Simulation summary

Calculations on a sheet of ZrSnSSe3 (+3.6% uniaxial strain along a shortest lattice vector, other dimensions held) with HSE03 (remark: doubtful: so small a gap may close between the k-points) yield a calculated band-gap energy of 0.08 eV.

Calculations on a two-dimensional crystal of Se2 V1 (under an in-plane biaxial strain of +2%) with rSCAN yield an EA of 5.55 eV.

Calculations on Mg3PbF8 in Pm-3m with PBEsol+D3 yield a conduction-band effective mass of 0.74 m_0.

With DFT (PBE), we obtain for Cr3 Ru1 Tb2 in Ama2 a formation enthalpy of 0.13 eV per atom.

With PBE+rVV10L, we obtain for a two-dimensional crystal of S2 Se2 Ti1 W1 a D(E) averaged from about 0.2 eV below to about 0.2 eV above EF of 0.453 states/eV per atom.

With DFT (PBEsol), we obtain for Fe1 Na1 O2 in C2/m a D_calc of 4.433 g/cm^3, a lattice parameter a of 5.337 angstrom, a b of 2.945 angstrom, a c lattice constant of 5.588 angstrom, an angle β between the conventional lattice vectors a and c of 109.0 degrees and a mean distance d_avg of the 6 nearest atoms from the Fe site of 2.032 angstrom. In the lab, Fe1 Na1 O2 (phase not stated) shows a density of 4.05 g/cm³.

With PET-OMAD-S (machine-learned potential), we obtain for Sb2Se2Te in R3m (remark: doubtful: it includes the strain energy of another functional's geometry) a formation enthalpy of -0.22 eV per atom.

Calculations on C1 Ge4 Sn3 in P3m1 (-1.5% equibiaxial strain in (10-10)) with GFN1-xTB (tight binding) yield an atomic volume of 23.1 Å^3/atom.

With PBE+D3(BJ), we obtain for InGaSeTe in P3m1 a lattice parameter a of 4.049 angstrom, a c lattice constant of 16.71 angstrom, a D_calc of 5.474 g/cm^3, an avg. NN distance rNN of 2.642 angstrom, a minimum distance from Te to its nearest neighbors of 2.676 angstrom and a longest Te bond length in the first coordination shell of 2.804 angstrom.

Calculations on N6 Nb1 Ti5 in P-3m1 (uniaxial [1-100] strain of +1.5%) with DFT (r2SCAN) yield an average transverse strain of -0.380 %.

Calculations on C4 Cr1 Ti6 Zr1 in P-6m2 with PET-OMat-S (machine-learned potential) yield a frequency of the lowest Γ-point optical mode (negative values denote imaginary frequencies) of 18.43 1/cm.

Calculations on B2 PtAl in Pm-3m (-1.5% biaxial strain in the (001) plane) with DFT-LDA yield a calculated band-gap energy of 0.00 eV. In the lab, unstrained PtAl (P213) shows a band gap of 0 eV (a metal, no gap).